Formula, Symmetry, System, Functional, Remark, Result, measured
Bi3Sb2Te5, No. 166, under 6 GPa, DFT (PBE), -, density of states N(E) averaged over approximately EF ± 0.2 eV 0.524 states/eV per atom, -
ScCrInC, No. 187, same cell size and shape as ScNbInC, DFT (PBEsol), -, density of states N(E) averaged over approximately EF ± 0.2 eV 0.728 states/eV per atom; DOS spin polarization near EF 19.70 %; highest spin magnetic moment among all atomic sites 1.766 Bohr magnetons, -
ScGe2GaTe5, No. 156, same cell size and shape as ScGe2SbTe5, rev-vdW-DF2, -, density of states N(E) averaged over approximately EF ± 0.2 eV 0.388 states/eV per atom, -
Rb4CuPBr3, No. 187, under 2 GPa, DFT (PBEsol), -, density of states N(E) averaged over approximately EF ± 0.2 eV 0.224 states/eV per atom; DOS spin polarization near EF 8.37 %; highest spin magnetic moment among all atomic sites 0.049 Bohr magnetons, -
WAlN2, P3m1, +1.2% biaxial strain in the (0001) plane, PW91, -, density of states N(E) averaged over approximately EF ± 0.2 eV 0.691 states/eV per atom; Fermi-surface average of vF 2.357 10⁵ m/s, -
Ta2WCN2, No. 38, biaxially strained by +0.8% in the (100) plane, r2SCAN meta-GGA, -, density of states N(E) averaged over approximately EF ± 0.2 eV 0.045 states/eV per atom, -
CoPtSi2, Pmc21, +1.12% shear strain between [100] and [010], r2SCAN meta-GGA, -, density of states N(E) averaged over approximately EF ± 0.2 eV 0.195 states/eV per atom; energy difference ΔE with respect to the unstrained lattice 0.680 meV atom⁻¹; shear stress component 1.472 GPa, -
Y2MnFeO6, No. 187, -, r2SCAN meta-GGA, not the ground state, density of states N(E) averaged over approximately EF ± 0.2 eV 0.076 states/eV per atom; DOS spin polarization near EF -13.44 %; highest spin magnetic moment among all atomic sites 3.725 Bohr magnetons, -
CaFe2PAs, No. 107, -, DFT-LDA, -, density of states N(E) averaged over approximately EF ± 0.2 eV 0.443 states/eV per atom, -
Fe4HgPb, No. 187, same cell size and shape as Ru4HgPb, DFT-LDA, -, density of states N(E) averaged over approximately EF ± 0.2 eV 1.137 states/eV per atom; DOS spin polarization near EF -68.92 %; highest spin magnetic moment among all atomic sites 2.738 Bohr magnetons, -
strontium digallide, No. 191, +1.6% uniaxial deformation along [1-100], DFT-LDA, -, density of states N(E) averaged over approximately EF ± 0.2 eV 0.447 states/eV per atom; Fermi-surface average of vF 5.401 10⁵ m/s; energy difference ΔE with respect to the unstrained lattice 2.360 meV atom⁻¹; uniaxial stress (tension positive) 1.968 GPa, -
TiW, No. 123, -, PW91, -, density of states N(E) averaged over approximately EF ± 0.2 eV 1.203 states/eV per atom; Fermi-surface average of vF 3.914 10⁵ m/s; DOS spin polarization near EF -2.53 %; highest spin magnetic moment among all atomic sites 0.301 Bohr magnetons, -
ZrMoN2, No. 164, -, r2SCAN meta-GGA, -, density of states N(E) averaged over approximately EF ± 0.2 eV 0.307 states/eV per atom; Fermi-surface average of vF 3.588 10⁵ m/s, -
Sb3GaAs4, P3m1, at 2 GPa, DFT (PBEsol), -, density of states N(E) averaged over approximately EF ± 0.2 eV 0.325 states/eV per atom, -
Sr2Hf2SiCl5, No. 71, biaxially strained by -0.5% in the (010) plane, DFT (PBEsol), doubtful, density of states N(E) averaged over approximately EF ± 0.2 eV 0.224 states/eV per atom, -
RhNiAl2, P4/mmm, +2.4% uniaxial strain along [001], r2SCAN meta-GGA, -, density of states N(E) averaged over approximately EF ± 0.2 eV 0.399 states/eV per atom; Fermi-surface average of vF 4.936 10⁵ m/s, -
Mo2WN3, P-6m2, on the lattice of Mo2CrN3, r2SCAN meta-GGA, -, density of states N(E) averaged over approximately EF ± 0.2 eV 0.475 states/eV per atom, -
MgSn2CdS4, No. 65, -, r2SCAN meta-GGA, -, density of states N(E) averaged over approximately EF ± 0.2 eV 0.119 states/eV per atom, -
WC-type tantalum carbide, -, -, DFT (PBEsol), -, "density of states N(E) averaged over approximately EF ± 0.2 eV 0.809 states/eV per atom; Fermi-surface average of vF 3.762 10⁵ m/s; direction-averaged Drude plasma frequency 5.592 eV; intraband plasma energy for polarisation parallel to the basal plane 6.002 eV; ħω_p,c 4.665 eV; direction-averaged ρλ 6.812 10⁻¹⁶ Ω m²", TaC (Fm-3m): plasma energy = 7.9 eV (fit to optical phase data)
TiTaAl6, No. 65, "(010)-plane biaxial strain: +3%, cell clamped out of plane", LAK, -, density of states N(E) averaged over approximately EF ± 0.2 eV 0.304 states/eV per atom, -
Ta2Nb3As5, No. 12, under 9 GPa, r2SCAN meta-GGA, -, density of states N(E) averaged over approximately EF ± 0.2 eV 0.529 states/eV per atom, -
CsCl-type ScAl, -, biaxially strained by +4.5% in the (111) plane, DFT (PBE), -, density of states N(E) averaged over approximately EF ± 0.2 eV 0.509 states/eV per atom; Fermi-surface average of vF 4.452 10⁵ m/s; energy difference ΔE with respect to the unstrained lattice 44.91 meV atom⁻¹; average in-plane stress (tensile positive) 7.679 GPa, -
SiSn, P3m1, +1% biaxial strain in the (11-20) plane, LAK, -, density of states N(E) averaged over approximately EF ± 0.2 eV 0.129 states/eV per atom, -
Pb4C3Ge, No. 215, "+1.5% [110] uniaxial strain, lateral dimensions fixed", DFT (PBE), -, density of states N(E) averaged over approximately EF ± 0.2 eV 0.212 states/eV per atom; energy difference ΔE with respect to the unstrained lattice 1.570 meV atom⁻¹; uniaxial stress (tension positive) 1.638 GPa, -